First-principles data

At the DD-r2SCANH with spin-orbit coupling level, double perovskite TaAlSr2O6 (Fm-3m, #225) shows a calculated energy band gap of 6.24 eV.
According to HSE06, V2O5 (C2/m, #12) has a calculated energy band gap of 3.14 eV. As measured, V2O5 (layered bulk V2O5, Pmmn) has an optical gap of 2.35 eV (optical measurement from earlier literature).
At the HSE06 level, Cs2S2O7 (C2, #5) shows a calculated energy band gap of 6.87 eV.
At the HSE06 level, LaN (Cmcm, #63) shows a calculated energy band gap of 1.15 eV.
At the HSE06 level, triclinic Mo2Ag2O7 shows a calculated energy band gap of 3.09 eV. Experimentally, it has a band gap of 2.63 eV (diffuse reflectance).
According to HSE06, NaGeAs (P63mc, #186) has a calculated energy band gap of 0.72 eV.
At the HSE06 level, GaLiGeO4 (Imma, #74) shows a calculated energy band gap of 5.38 eV.
At the HSE06 level, PbLi2S2 (P-3m1, #164) shows a calculated energy band gap of 2.39 eV.
According to HSE06, In2Te2S (Imm2, #44) has a calculated energy band gap of 1.93 eV.
According to HSE06, BaTlBr3 (R-3, #148) has a calculated energy band gap of 4.30 eV.
At the r2SCAN level, Li3RhAl2 (Amm2) shows a calculated energy band gap of 0.00 eV.
According to r2SCAN, Rb6(TeO3)TeF2 (Cm) has a calculated energy band gap of 2.74 eV.
According to r2SCAN, Pt3InAl2 (P6/mmm) has a calculated energy band gap of 0.00 eV.
At the HSE06 level, IrPS (Pca21, #29) shows a calculated energy band gap of 2.56 eV.
At the HSE06 level, ZnMoO4 (Fd-3m) shows a calculated energy band gap of 5.49 eV. When ZnMoO4 (P2/c) is measured, the optical gap is 3.17 eV (at an unstated temperature, by optical absorption, on a powder of microcrystals).
According to LDA, CuThLiP2 (P3m1, #156) has a calculated energy band gap of 0.43 eV.